Calculated properties

When hexagonal In3LiRh2Y3 [P-62m] is calculated with PET-OMAD-S (machine-learned potential), the min. optical phonon freq. at Γ (imag. as negative) is 80.03 cm⁻¹.
We ran PBEsol on V5W3Pd4 [Imm2] and found that its θD from elastic constants is 334.5 K.
When Cd3BeS4 [R-3m] is calculated with PBEsol, the cell volume per atom is 18 A^3/atom.
When RbH2I [Pmmn] is calculated with SCAN+rVV10 (remark: doubtful: it relaxed to a cell whose proportions differ from the given one's by over 8%), the ΔHf is -0.9 eV/atom.
We ran MS2 on rhombohedral Pb3Ba [R-3m] and found that its N(E) within ~0.4 eV of EF is 0.493 states/eV per atom.
When cubic TaYMgSrO6 [F-43m] is calculated with r2SCAN (remark: doubtful: two programs disagree under PBEsol), the electron band mass is 0.93 m0.
We ran r2SCAN on monoclinic Ga2Sr3As4 [C2/m] (-0.5% uniaxial strain along [010]) and found that its unit cell dimension a is 14.26 Å, its b-axis lattice constant is 4.228 Å, its lattice constant c is 10.18 Å, its density is 4.747 g/cm³, its average nearest-neighbor distance is 2.649 Å and its distance from arsenic to the closest atom in its first coordination shell is 2.404 Å. Measurements on unstrained Ga2Sr3As4 (C2/c) find a density of 4.847 g/cm³ (single crystal, 200 K, calculated from X-ray cell).
When rhombohedral ZrAl2PbO6 [R32] is calculated with r2SCAN, the unit cell dimension a is 5.296 Å, the lattice constant c is 12.93 Å, the density is 7.114 g/cm³ and the average nearest-neighbor distance is 1.973 Å.
We ran PBEsol on Al2NP [R3m] (at 8 GPa) and found that its cell volume per atom is 14 A^3/atom.
When rhombohedral Mn6Te5S [R3] (+1.6% uniaxial strain along [11-20], other dimensions held) is calculated with HSE06, the computed band-gap energy is 1.7 eV.
When orthorhombic zinc germanium phosphide [Aem2] is calculated with B1WC, the computed band-gap energy is 0.9 eV. When ZnGeP2 (I-42d) is measured, the band gap is 2.0 eV (single crystal, absorption edge and electroreflectance).
We ran WC on rhombohedral AlGaInScS6 [R3] and found that its computed lowest direct band-gap energy E_dir is 1.498 eV.
When rhombohedral Zn4Cd3S3Te4 [R3m] is calculated with HSE06, the computed band-gap energy is 0.8 eV.
When tetragonal HgAu2GeS4 [I-42m] is calculated with PET-OMAD-S+D3(BJ) (machine-learned potential) (remark: without LO-TO splitting), the highest-frequency Γ mode without LO–TO splitting is 344 cm⁻¹.
We ran r2SCAN on tetragonal GaNiMg [I4mm] (on the lattice of MgPdGa) and found that its B0 is 53 GPa.
When HIrS2 [Pmn21] is calculated with HSE06+D3(BJ), the strong optical absorption onset E_onset at 10 μm⁻¹ is 2.165 eV, the optical constant n at 193 nm is 1.967 and the optical constant k at λ = 193 nm is 1.462.
We ran rVV10 on rhombohedral BiAsS3 [R3m] (remark: doubtful: two programs disagree under rVV10) and found that its harmonic mean of the directional hole effective masses is 1.333 m0.
When KNaTl2Cl8 [I-4] (-3% uniaxial strain along [100]) is calculated with MACE-MPA-0 (machine-learned potential), the cell volume per atom is 31 A^3/atom.
We ran MACE-MPA-0 (machine-learned potential) on RhCoNi2Cu2 [Cm] and found that its cell volume per atom is 12 A^3/atom.
We ran OFR2 on trigonal ordered In0.5Al0.5N [P-3m1] and found that its computed lowest direct band-gap energy E_dir is 1.509 eV. In the lab, In0.5Al0.5N (alloy, wurtzite, P63mc) shows an optical gap of 2.56 eV (film, sputtered on sapphire, degenerate n-type 10^20-10^21 cm-3, Burstein-Moss shifted).
We ran r2SCAN on rhombohedral NbZrRuN2 [R3m] (-1% uniaxial strain along [0001]) and found that its average Poisson strain is 0.253 %.
When MnP-type molybdenum monoarsenide (+0.75% uniaxial strain along [010]) is calculated with HSEsol, the cell volume per atom is 16 A^3/atom.
We ran r2SCAN on MnIr2Ge [Fm-3m] and found that its ΔHf is -0.3 eV/atom.
We ran PET-OMat-S (machine-learned potential) on monoclinic Pb5S2Se2Te [C2/m] (remark: without LO-TO splitting) and found that its highest-frequency Γ mode without LO–TO splitting is 173 cm⁻¹.
When FeIr3 [Pm-3m] is calculated with vdW-DF, the cell volume per atom is 15 A^3/atom.
We ran GAM on Ca3Mg2Au2P4 [P-3m1] and found that its computed band-gap energy is 0.0 eV.
We ran PET-OMat-S (machine-learned potential) on monoclinic Ag2BaGeS3Se [P2_1] and found that its Hill-averaged shear modulus GH is 14.98 GPa, its VRH-averaged elastic modulus E is 39.00 GPa, its Poisson's ratio from the Hill-averaged bulk and shear moduli is 0.302, its polycrystalline P-wave velocity is 3.289 km s⁻¹, its vt (polycrystal) is 1.752 km s⁻¹ and its θD from elastic constants is 197.8 K.
When rhombohedral In4GaAs4Bi [R3m] is calculated with HSE06, the computed band-gap energy is 0.0 eV.
We ran PBEsol on Co2NiCu3Sn2 [Pm] (-1% uniaxial strain along [001]) and found that its first-shell Co bond distance (max.) is 2.841 Å and its average Poisson strain is 0.334 %.
When orthorhombic Pt3Fe3Nb2 [Pmmm] is calculated with MACE-MPA-0 (machine-learned potential), the B0 is 218 GPa.
When triclinic AlBrI2 [P-1] (at 2 GPa) is calculated with SCAN0, the computed lowest direct band-gap energy E_dir is 4.843 eV.
When monoclinic C3HFTe3 [P2_1/c] (at 4 GPa) is calculated with r2SCAN+D3(BJ), the density is 5.426 g/cm³, the average nearest-neighbor distance is 1.661 Å and the F-site bond distance averaged over the first neighbor shell is 1.359 Å.